spinel Ge3N4 | PET-OMAD-S (machine-learned potential) | volume: 10 A^3/atom
alpha-GeSe (Pnma) | LDA | bulk modulus B: 39 GPa [experiment: bulk modulus 37.9 GPa]
Sn4Co8Dy3 (P6_3mc) | PBE | a: 8.898 angstrom | lattice parameter c: 7.438 angstrom
CoVSi (F-43m) | revPBE | calculated lowest direct bandgap: 1.075 eV
ScInO3 (P6_3/mmc) | r2SCAN | calculated lowest direct bandgap: 2.995 eV
alpha-SnTe | PBEsol | minimum optical phonon frequency ω_min at the Γ point (imaginary modes negative): 30.21 cm^-1
NbMoN2 (P-6m2), +2% biaxial strain in the (0001) plane | PBEsol | relative change in the (0001) interplanar spacing: -1.267 %
CuCo2BiO4 (C2/m), at 15 GPa | MACE-MPA-0 (machine-learned potential) | volume: 11 A^3/atom
In3ClBr2 (P-6m2) | LDA | harmonic average of the effective mass of holes over crystal directions: 0.204 m0 | Voigt–Reuss–Hill shear modulus: 3.83 GPa | Hill Young's modulus EH: 10.81 GPa | C11: 19.63 GPa | C12: 18.78 GPa
WSe2, isolated sheet, +6% uniaxial strain in its plane, at right angles to a shortest lattice vector | PBE | calculated band gap: 0.0 eV
Ir6ZrHfB (P4mm) | SevenNet-0 (machine-learned potential) | bulk modulus B: 266 GPa
ZnHgS2 (Cm), -1.5% biaxial strain in the (010) plane | PBEsol | volume: 22 A^3/atom